{"compound": "MgAgAlSe3", "space_group": "Cm", "system": "-3% uniaxial strain along [010]", "method": "r²SCAN", "harmonic average of the effective mass of holes over crystal directions [m0]": 0.901, "strain energy per atom [meV atom⁻¹]": 4.187, "uniaxial stress (+ tensile, − compressive) [GPa]": -1.793}
{"compound": "m-ZrO2", "system": "under uniaxial strain of -4.5% in the [001] direction, other dimensions fixed", "method": "HSE06@PBE", "calculated E_gap [eV]": 5.89, "experiment": "unstrained ZrO2 (monoclinic, P21/c): band gap 5.83 eV (direct)"}
{"compound": "Ta6Al7", "space_group": "R-3m, no. 166", "method": "PET-OMat-S (machine-learned potential)", "elastic constant C44 [GPa]": 70.51, "isotropic Poisson ratio (VRH)": 0.266, "isotropic aggregate V_P [km s⁻¹]": 5.171, "transverse acoustic velocity v_T in polycrystalline form [km s⁻¹]": 2.921, "Debye temperature derived from elastic moduli [K]": 381.4}
{"compound": "MnGaAl", "space_group": "P42/mmc, no. 131", "method": "LAK", "electronic density of states near the Fermi level (within about 0.2 eV) [states/eV per atom]": 0.437, "spin polarization near the Fermi level [%]": -26.61, "highest spin moment of any atom [μB]": 2.528}
{"compound": "Sr2AsBr", "space_group": "R-3m, no. 166", "method": "SevenNet-l3i5 (machine-learned potential)", "softest optical mode frequency at q = 0 (negative if unstable) [1/cm]": 59.35}
{"compound": "Mn3Ge", "space_group": "Pm-3m, no. 221", "system": "↑↑↓", "method": "OFR2", "electronic density of states near the Fermi level (within about 0.2 eV) [states/eV per atom]": 0.593, "mean Fermi speed [10⁵ m/s]": 3.244, "spin polarization near the Fermi level [%]": -2.32, "highest spin moment of any atom [μB]": 2.940, "ΔE vs. the calculation with initially parallel spins [meV per Mn atom]": -64.35, "experiment": "Mn3Ge (hexagonal, P63/mmc): ordered moment 2 μB (for Mn, neutron diffraction)"}
{"compound": "HfSiC2", "space_group": "P63mc, no. 186", "method": "LDA", "remark": "doubtful: it includes the strain energy of another functional's geometry", "E_f [eV per atom]": -0.03}
{"compound": "Ba2CuFeO3S", "space_group": "P4/nmm, no. 129", "system": "biaxially strained by -2.4% in the (100) plane", "method": "GGA-PBEsol", "reflectance at 589 nm [%]": 24.19, "refractive index at a wavelength of 589 nm": 2.894, "extinction coefficient k at 589 nm": 0.325, "refractive index at a wavelength of 193 nm": 2.081, "extinction coefficient k at 193 nm": 1.054}
{"compound": "BaMo2O5", "space_group": "C2/m, no. 12", "method": "PET-OMat-S (machine-learned potential)", "volume [Å^3/atom]": 14.3}
{"compound": "SrPdP2O6", "space_group": "R3, no. 146", "method": "GGA-PBEsol", "remark": "doubtful: the cell is unstable against strain in DFT", "elastic constant C11 [GPa]": 36.35, "elastic constant C12 [GPa]": 36.82, "elastic constant C13 [GPa]": 1.89, "elastic constant C33 [GPa]": 14.53, "elastic constant C44 [GPa]": -9.97}
{"compound": "LaMn7O12", "space_group": "Im-3, no. 204", "system": "under an applied pressure of 4 GPa", "method": "HSE", "net spin moment [μ_B/atom]": 1.40, "experiment": "LaMn7O12 (C2/m): net moment 0.2 μB/atom (a remanent moment, at a low temperature, by magnetisation measurements, on a polycrystal)"}
{"compound": "SrHOCl", "space_group": "P63mc, no. 186", "system": "biaxially strained by +0.75% in the (11-20) plane", "method": "PBEsol+D3", "calculated lowest direct bandgap [eV]": 4.845}
{"compound": "Sr3Tl", "space_group": "P4/mmm, no. 123", "method": "HSE", "mean Fermi speed [10⁵ m/s]": 4.474}
{"compound": "BaSrCr4O8", "space_group": "P-31m, no. 162", "method": "HSE", "highest spin moment of any atom [μB]": 2.914}
{"compound": "Zr3W2", "space_group": "I4/mmm", "system": "+1.6% uniaxial strain along [001]", "method": "HSE03", "calculated E_gap [eV]": 0.00}
{"compound": "Ca2CoAlO6", "space_group": "C2/m, no. 12", "system": "in the unit cell of Ca2IrAlO6", "method": "r²SCAN", "net spin moment [μ_B/atom]": 0.20}